[DFT-r2SCAN] cubic MnFePd6 (Fm-3m), +3% (001) biaxial strain: magnetic moment = 1.16 μB per atom
[DFT-PBE] trigonal MgZnO2 (P3m1): lowest optical phonon at the zone centre (negative if imaginary) = 129.5 cm⁻¹, mean electronic relative permittivity = 3.767, long-wavelength refractive index (mean over directions) = 1.941
[SevenNet-l3i5 (machine-learned potential)] orthorhombic TiCoIrAl (Pmmm), -2% (010) biaxial strain: energy relative to the unstrained cell = 11.10 meV/atom, mean in-plane stress, positive in tension = -6.906 GPa
[PET-OMAD-S (machine-learned potential)] cubic Ta6AlSb (Pm-3): volume = 17.6 Å³ per atom
[DFT-r2SCAN] Pb3HfZr2O9 (Cmmm): density = 8.728 g/cm³, mean distance to the nearest neighbour = 2.195 Å, lattice constant a = 5.863 Å, lattice constant b = 17.68 Å, lattice constant c = 4.134 Å, mean distance from the Zr site to its 6 nearest neighbours = 2.081 Å
[PET-OMat-S (machine-learned potential)] trigonal W4SSe7 (P3m1) (remark: doubtful: it includes the strain energy of another functional's geometry): formation energy = -0.55 eV per atom
[DFT-PBE] tetragonal Ga3PSb2 (I-4m2), using the In3PSb2 cell parameters: mean distance to the nearest neighbour = 2.751 Å, mean distance from the Ga site to its 4 nearest neighbours = 2.778 Å
[DFT-r2SCAN] orthorhombic YScInN3 (Imm2): volume = 13.0 Å³ per atom
[DFT-PBE] cubic ZnCd3Te4 (P-43m), uniaxially strained by -1.2% along [110]: energy relative to the unstrained cell = 0.466 meV/atom, uniaxial stress, positive in tension = -0.509 GPa
[DFT-PBEsol] Sc3InAlN5 (R3m), +3% biaxial strain in the (0001) plane, other dimensions held (remark: doubtful): energy relative to the unstrained cell = 30.08 meV/atom
[SevenNet-l3i5 (machine-learned potential)] cubic NiMn2Te4 (Fd-3m): lowest optical phonon at the zone centre (negative if imaginary) = 45.43 cm⁻¹
[PW91] wurtzite InN (P63mc): volume = 16.1 Å³ per atom; vs experimental value: volume 15.39 Å³/atom (diffraction)